- brucite-type H2FeO2, 2D sheet, 2 ML: vdW-DF computed band gap 0.27 eV
- CrFeB8 in P2/m: MACE-MPA-0 (machine-learned potential) volume 7.3 Å³ per atom
- ordered Cs0.25Na0.75 in P4/mmm: MACE-MPA-0 (machine-learned potential) formation energy 0.04 eV per atom
- Al6P4SbAs in Cm: HSE06@PBE computed smallest direct gap 1.751 eV
- ordered HgS0.5Se0.5 in P3m1, neutral mercury-on-selenium antisite (Hg_Se), (0001)-oriented, in-plane biaxial strain of -3%, supercell size 36 atoms: PBE+D3(BJ) computed gap between filled and empty levels 0.000 eV
- 1T'-molybdenum ditelluride, 2D sheet, 2 ML: LDA work function 4.69 eV; vs measured: MoTe2 (1T' (monoclinic), P21/m): work function 4.5 eV (film, UPS)
- Mo1 Se2 Ta1 Te2 in P3m1: r2SCAN+D3(BJ) lattice constant a 3.493 Å, lattice constant c 13.52 Å
- Ge1 Sb1 Sc1 Se3 Te1 in Pm: GGA-PBE (remark: doubtful: it includes the strain energy of another functional's geometry) energy of mixing from ScGeSbTe4 and ScGeSbSe4 in the R3m structure -21.15 meV/atom
- Cu1 Na1 Se1 in Cmme, at a (110) biaxial strain of +0.8%: GGA-PBE lattice constant a 5.754 Å, lattice constant b 5.853 Å, lattice constant c 6.953 Å
- Bi3 O4 Sc1 Se2 in Amm2: SevenNet-0 (machine-learned potential) volume 18.2 Å³ per atom
- Al2 N4 Nb1 O2 Ta1 in P1, neutral nitrogen vacancy (V_N) (site 4 of 4), 30-atom host supercell: r2SCAN+D3(BJ)-ATM net spin moment of the cell 1 μB, largest spin moment on one atom 0.212 μB
- Co1 Ru1 Si2 in P2_1: PET-OMat-S (machine-learned potential) bulk modulus 204 GPa
- ordered Ge0.5Si0.5O2 in P2_1, neutral silicon vacancy (V_Si), 24-atom host supercell: GGA-PBE net spin moment of the cell 4 μB, largest spin moment on one atom 0.587 μB
- spinel cadmium aluminate: GGA-PBEsol volume 10.6 Å³ per atom
- tantala(010) slab in Pmmn, 19.5-Å-thick slab: HSE06@PBE computed band gap 2.79 eV; vs measured: bulk Ta2O5 (Amm2): band gap 4.0 eV (powder, diffuse reflectance)
- MnP-type palladium monosilicide(001) slab, 9.1-Å-thick slab: GGA-PBE density of states at the Fermi level 0.582 states/eV per atom
- rock-salt HfC in Fm-3m: GGA-PBE Poisson's ratio (Hill average) 0.193, longitudinal speed of sound in a polycrystal 6.157 km/s, transverse speed of sound in a polycrystal 3.798 km/s, elastic Debye temperature 536.3 K; vs measured: Poisson's ratio 0.166 (NaCl type, 298 K, sample density 11.94 g/cm3, not fully dense), Debye temperature 549 K (calorimetric, per gram-atom of alloy, low-temperature heat capacity)
- F3 H6 P3 Y2 in P321, neutral hydrogen vacancy (V_H), 42-atom host supercell: r²SCAN net spin moment of the cell 1 μB, largest spin moment on one atom 0.084 μB
- IrPdGe in P4/nmm, (100) surface, 3.9 Å film: GGA-PBEsol (remark: doubtful: it includes the strain energy of another functional's geometry) surface energy 1.67 J/m²
- ordered Sn0.5Ge0.5(10-10) slab in P6_3mc, H-capped slab of thickness 11.2 Å: PBE+D3 computed band gap 0.23 eV
- In2 Sb3(10-11) slab in P-3m1, 10.7-Å-thick slab: GGA-PBE surface energy 0.25 J/m²
- silica, (100)-oriented slab, ≈8 Å thick, O → S substitution at the outermost O sites: GGA-PBEsol ionization energy 4.18 eV
- Pt2Al3 in P-3m1, (10-10) surface, 14.6 Å film: rSCAN density of states within about 0.2 eV of the Fermi level 0.224 states/eV per atom
- LaSbO4 in Pbcn, (100) surface, 8.1 Å film: PBE0@PBE computed band gap 4.94 eV
- ordered Ga0.5Al0.5P(110) slab in Pmc2_1, 10.0-Å-thick slab: HSE06@PBE electron affinity 3.61 eV
- C54 titanium disilicide(001) slab in Fddd, 8.5-Å-thick slab: GGA-PBEsol work function 3.78 eV; vs measured: TiSi2 (Fddd): work function 4 eV (approximate mid-value of reported values)
- Ge1 S4 Sc2(100) slab in I-4m2, 5.2-Å-thick slab: GGA-PBEsol computed smallest direct gap 1.741 eV
- GaAlSb2 in P3m1, neutral Al-on-Ga antisite, 36-atom cell: r²SCAN mean outward shift of the defect site's first shell of neighbours 0.010 Å, largest shift of a host atom 0.011 Å
- chromium triiodide, 2D sheet: vdW-DF2 magnetic moment 0.75 μB per atom
- rock-salt cesium bromide(001) slab in Fm-3m, 3.6-Å-thick slab: r²SCAN (remark: doubtful: it includes the strain energy of another functional's geometry) surface energy 0.10 J/m²
- ordered Hg0.5Zn0.5Se in P3m1: GGA-PBEsol (remark: doubtful) shear modulus (Hill average) 18.22 GPa, Young's modulus (Hill average) 49.28 GPa, elastic constant C11 75.99 GPa, elastic constant C12 45.06 GPa, elastic constant C13 38.95 GPa, elastic constant C33 106.5 GPa
- C2 Cr1 Sc1(11-20) slab in P6_3/mmc, 8.1-Å-thick slab: GGA-PBE (remark: doubtful) density of states within about 0.2 eV of the Fermi level 0.648 states/eV per atom